When Hf2TiSe4Te2 (space group P3m1) (+0.8% biaxial strain in the (0001) plane) is calculated with rev-vdW-DF2 (remark: doubtful), the average DOS within approximately ±0.2 eV of the Fermi level is 0.202 states/eV per atom. When rhombohedral VTaCSi (space group R3m) (+1% axial strain in the [0001] direction) is calculated with DFT-PBE, the mean lateral strain ε_lat is -0.357 %. We ran PBE+D3(BJ) on hexagonal SbVC2 (space group P6_3mc) and found that its formation enthalpy is 0.78 eV per atom. We ran GW (G0W0 from PBEsol) on Ti2Pt2SiGe (space group P-4m2) and found that its calculated smallest direct gap is 1.295 eV. We ran DFT-PBEsol on monoclinic Zn6S2Se3Te (space group Cm) (-3.6% axial strain in the [010] direction) and found that its electron band mass is 0.11 m_0. When tetragonal Co3Cu (space group P4/mmm) is calculated with PET-OMat-S (machine-learned potential), the formation enthalpy is 0.09 eV per atom. We ran DFT (LDA) on tetragonal HfSiO4 (space group I-4m2) (remark: without LO-TO splitting) and found that its highest optical phonon frequency at Γ is 822 cm⁻¹. Measurements on HfSiO4 (I41/amd) find a highest zone-centre phonon of 1022 cm⁻¹ (powder, Raman spectroscopy). We ran PET-OMat-S (machine-learned potential) on cubic ScHfFe4 (space group F-43m) (+3% equibiaxial strain in (110)) and found that its average volume per atom is 14.6 Å³ per atom. We ran HSE06@PBE on rhombohedral ordered RuGe0.75Si0.25 (space group R3) (remark: doubtful: the k-points may have missed a band edge, or a crossing of bands) and found that its calculated E_g is 0.36 eV. We ran DFT-PBEsol on tetragonal La2FeScO6 (space group P4/mmm) and found that its magnetic moment is 0.23 μB per atom. When monoclinic K2S2O4ClF (space group Pm) is calculated with DFT-PBEsol, the average volume per atom is 20.2 Å³ per atom. When cubic VFeSb is calculated with SevenNet-l3i5 (machine-learned potential), the formation enthalpy is -0.25 eV per atom. We ran RPBE on trigonal TaSiC2 (space group P3m1) (ordered, space group P3m1, 12% unlike pairs) (remark: doubtful: it includes the strain energy of another functional's geometry) and found that its relative energy vs. P63mc ordering is -129.6 meV per atom. When orthorhombic ordered GeS0.25Se0.75 (space group Pmm2) (under an applied pressure of 6 GPa) is calculated with B3PW91 (remark: doubtful: the run may have ended in a false, metastable or unconverged electronic or spin state), the calculated E_g is 0.00 eV. As measured, GeS0.25Se0.75 (alloy, Pnma) has a band gap of 1.27 eV (nanostructure, diffuse reflectance). We ran DFT (LDA) on K2TaVO6 (space group Amm2) (remark: doubtful) and found that its directionally averaged hole effective mass (harmonic mean) is 1.588 m_0. We ran PBE+D3 on monoclinic CuAsBr4 (space group C2/m) (under an applied pressure of 0.5 GPa) and found that its average volume per atom is 25.9 Å³ per atom.